DFT results

Calculations on Pt3IrSi4 (Cm) (-1.5% uniaxial strain along [001]) with GGA-PBEsol yield a cell volume per atom of 14.6 A^3/atom. Calculations on Au2Ga2SeTe3 (Pmm2) (at 4.5 GPa) with GGA-PBEsol yield a cell volume per atom of 21.5 A^3/atom. Calculations on TaTi2N3 (No. 187) with MACE-MPA-0 (machine-learned potential) yield a cell volume per atom of 10.2 A^3/atom. Calculations on In2PAs (P3m1) with GGA-PBEsol yield a cell volume per atom of 26.6 A^3/atom. Calculations on GdScTe2 (R-3m) (-0.8% uniaxial strain along [1-100]) with GGA-PBEsol yield a cell volume per atom of 26.7 A^3/atom. With r²SCAN, we obtain for cinnabar HgTe a cell volume per atom of 32.8 A^3/atom. As measured, HgTe (F-43m) has a volume of 33.50 Å³/atom (diffraction). With PET-MAD-S 1.6 (machine-learned potential), we obtain for ScAlO3 (No. 161) (under an applied pressure of 2.5 GPa) a cell volume per atom of 9.7 A^3/atom. Measurements on ScAlO3 (Pnma) at ambient pressure find a volume of 9.30 Å³/atom (293 K, diffraction). With GGA-PBEsol, we obtain for SnFeH2 (No. 65) a cell volume per atom of 10.0 A^3/atom. With MEAM (force field), we obtain for CoNi (R-3m) a cell volume per atom of 11.0 A^3/atom. Calculations on CsRbCuInCl6 (No. 216) with PET-MAD-S 1.6 (machine-learned potential) yield a cell volume per atom of 26.2 A^3/atom. Calculations on Hf4GaN3 (P63/mmc) with GGA-PBE yield a cell volume per atom of 13.5 A^3/atom. Calculations on ordered Sc0.75Ga0.25N (No. 166) with GGA-PBE yield a cell volume per atom of 11.1 A^3/atom. Calculations on La2FeAlO6 (No. 225) with GGA-PBEsol (remark: doubtful: the run may have ended in a false, metastable or unconverged electronic or spin state) yield a cell volume per atom of 11.3 A^3/atom. Calculations on Ta2Nb5P7 (No. 12) with GGA-PBEsol yield a cell volume per atom of 15.9 A^3/atom. With PET-MAD-S 1.6 (machine-learned potential), we obtain for TaNbW2As8 (No. 8) ((100)-plane biaxial strain: -1%) a cell volume per atom of 17.5 A^3/atom. Calculations on hcp Cu ((0001)-plane biaxial strain: -2%) with EAM (force field) yield a cell volume per atom of 11.5 A^3/atom. As measured, unstrained Cu (Fm-3m) has a volume of 11.81 Å³/atom (diffraction). With GGA-PBE, we obtain for AuAg (No. 187) a cell volume per atom of 17.8 A^3/atom. Calculations on ZrSSe (No. 11) with PBE+D3(BJ) yield a cell volume per atom of 23.1 A^3/atom. Calculations on K2NaAsCl6 (Fm-3m) with GGA-PBEsol yield a cell volume per atom of 26.9 A^3/atom. Calculations on PbZnS2 (No. 8) ((010)-plane biaxial strain: +0.75%) with GGA-PBEsol yield a cell volume per atom of 24.4 A^3/atom. Calculations on TaVMo (P3m1) with r²SCAN+rVV10 yield a cell volume per atom of 15.6 A^3/atom. Calculations on YAgS2O8 (No. 38) (under an applied pressure of 10 GPa) with DFT-LDA yield a cell volume per atom of 10.9 A^3/atom. Calculations on ZrTi3O8 (P1) (-1% biaxial strain in the (001) plane) with SevenNet-l3i5 (machine-learned potential) yield a cell volume per atom of 12.4 A^3/atom. Calculations on BP (Fmm2) with DFT-LDA yield a cell volume per atom of 16.0 A^3/atom. As measured, BP (F-43m) has a volume of 11.77 Å³/atom (diffraction).